DFT results

PET-OMat-S (machine-learned potential) predicts that ZnMnSn in P4/nmm, No. 129 (remark: not the ground state) has a second-order elastic constant C44 of 31.30 GPa, a ν_VRH of 0.249, a longitudinal sound speed in the polycrystalline material of 3.910 km s⁻¹, a polycrystalline shear wave velocity of 2.261 km s⁻¹ and a Debye characteristic temperature from elastic data of 287.4 K. DFT (r2SCAN) gives Sc3Rh2Zn in P4/mmm a B_0 of 116 GPa. DFT (PBEsol) gives WFe2Ni in I4/mmm a second-order elastic constant C12 of 231.6 GPa, a second-order elastic constant C13 of 212.5 GPa, a second-order elastic constant C33 of 330.6 GPa, a second-order elastic constant C44 of 157.3 GPa, a largest atomic spin magnetic moment of 1.464 μB and a ν_VRH of 0.306. hybrid DFT (HSE06) predicts that Be₂Cd₃Se₅ in R3m, No. 160 (on the lattice of Be2Zn3Se5) has a calculated E_g^dir of 2.279 eV. DFT (LDA) gives Bi₂Se₂IBr in Pm, No. 6 a hole eff. mass (directional harmonic avg.) of 1.857 m_0, a Voigt–Reuss–Hill shear modulus of 11.26 GPa, a modulus of elasticity (Hill average) of 29.10 GPa and a ν_VRH of 0.292. hybrid DFT (HSE06) gives Ga3AlPAs3 in Pmm2 a calculated band gap of 1.8 eV. DFT (PBEsol) gives Ru2CuAl3 in Cmmm (on the lattice of Ru2AuAl3) a lowest ω_opt(Γ) (< 0 if imaginary) of 119.6 cm-1. DFT (PBEsol) gives KLi2CuO2 in I4/mmm an atomic volume of 13 A^3/atom. hybrid DFT (HSE06) predicts that In₂Al₂PSb₃ in R3m, No. 160 (-1% biaxial strain in the (0001) plane) has a calculated band gap of 0.0 eV. DFT (PBEsol) gives Hf2VSi2Ge in Cmmm a Debye characteristic temperature from elastic data of 278.3 K. PET-MAD-S 1.6 (machine-learned potential) gives Na2LiTl2Br5 in C2/m an atomic volume of 30 A^3/atom. DFT (PBEsol) gives TaRhPtMn in I4̄m2, No. 119 an E_f of -0.5 eV/atom. MACE-MPA-0 (machine-learned potential) predicts that CdZn₃TeSe₃ in Pm, No. 6 has a Voigt–Reuss–Hill shear modulus of 20.55 GPa, a modulus of elasticity (Hill average) of 53.99 GPa, a highest Γ-point phonon frequency of the simulation cell of 198.7 cm-1, an energy of mixing ΔE_mix (reference states: CdZn₃Se₄ and CdZn₃Te₄, both in space group Pmm2) of 16.87 meV atom⁻¹, a ν_VRH of 0.314 and a longitudinal sound speed in the polycrystalline material of 3.802 km s⁻¹. DFT (PBEsol) predicts that Pb3SnTe4 in P4/mmm has a Voigt–Reuss–Hill shear modulus of 28.13 GPa, a modulus of elasticity (Hill average) of 69.95 GPa, a second-order elastic constant C11 of 81.74 GPa, a second-order elastic constant C12 of 50.62 GPa and a second-order elastic constant C13 of 3.87 GPa. Stillinger-Weber (force field) predicts that CdZn₄Se₂Te₃ in R3m, No. 160 (-1% uniaxial strain along [1-100]) has a lowest ω_opt(Γ) (< 0 if imaginary) of 33.12 cm-1. r²SCAN+SOC predicts that InGaS₂Se in Cm, No. 8 (+1.5% biaxial strain in the (001) plane) has a strain energy E_s of 2.218 meV atom⁻¹ and an average in-plane normal stress (+ tensile, − compressive) of 0.921 GPa. DFT (LDA) predicts that Zn₄SnTe₅ in R3̄m, No. 166 has a D(E) averaged from about 0.2 eV below to about 0.2 eV above E_F of 0.294 states/eV per atom. vdW-DF2 predicts that Ca₂SF₂ in P3̄m1, No. 164 (+3% shear strain between [0001] and [1-100]) has a lowest ω_opt(Γ) (< 0 if imaginary) of 143.6 cm-1. DFT (r2SCAN) gives FeSi-type ruthenium monosilicide in P2₁3, No. 198 (+1.5% uniaxial strain along [001]) a strain energy E_s of 1.763 meV atom⁻¹ and a σ (uniaxial, tension positive) of 2.845 GPa. DFT (PBEsol) gives GaNbO4 in F-43m an atomic volume of 25 A^3/atom. Experiment gives GaNbO4 (C2) a volume of 12.59 Å³/atom (diffraction). WC predicts that LaLuS₂F₂ in C2/m, No. 12 has an electron effective mass of 0.45 m_0. AM05+U gives Ba₂IrZnO₆ in Fm3̄m, No. 225 (at 3 GPa) (remark: not the ground state) a D(E) averaged from about 0.2 eV below to about 0.2 eV above E_F of 0.521 states/eV per atom, a spin polarisation of the electronic states near the Fermi level of 18.00 % and a largest atomic spin magnetic moment of 1.060 μB. DFT (r2SCAN) predicts that ScAgGa₂ in P4/mmm, No. 123 has an E_f of -0.4 eV/atom. hybrid DFT (HSE06) predicts that CuGa₃As₂Se₂ in P4̄m2, No. 115 (at 3 GPa) has an atomic volume of 22 A^3/atom.